Crystal & Space group & Case & Method & Remark & Result & measured \\
\hline
Na$_{5}$AgF$_{6}$ & P2/m & - & DFT (PBE) & without LO-TO splitting & highest-frequency Γ mode without LO–TO splitting 351 1/cm & - \\
ordered Sn$_{0.5}$Ge$_{0.5}$Se & R-3m & +1% biaxial strain in the (0001) plane & PBEsol+SOC & - & strain energy E$_{s}$ 1.348 meV per atom; average in-plane stress (tensile positive) 0.897 GPa & - \\
Pb2AlBiO6 & Fm-3m & - & r2SCAN meta-GGA & doubtful & harmonic average of the effective mass of holes over crystal directions 1.382 mₑ & - \\
cassiterite (stannic oxide) & - & - & DFT-LDA & - & volume per atom 11.9 Å3/atom & volume 11.92 Å³/atom (diffraction) \\
NaNbO3 & R3c & - & GW (G0W0@PBEsol) & - & calculated E$_{g}$ 4.27 eV & NaNbO3 (Pbcm): band gap 3.78 eV (295 K, spectroscopic ellipsometry) \\
luzonite-type In3GaAs4 & P-43m & - & DFT-LDA & - & cell parameter a 5.932 Å; density 5.678 g/cm^3; average nearest-neighbor distance 2.516 Å; shortest Ga–neighbor distance in the first coordination shell 2.463 Å; longest Ga bond length in the first coordination shell 2.463 Å & - \\
HfNbTi2O8 & Cm & -1.6% biaxial strain in the (100) plane & r2SCAN meta-GGA & doubtful & density of states within about 0.4 eV of the Fermi energy 0.305 states/eV per atom & - \\
ordered Ga$_{0.75}$Al$_{0.25}$N & Cm & - & PET-OMAD-S (machine-learned potential) & - & volume per atom 11.2 Å3/atom & - \\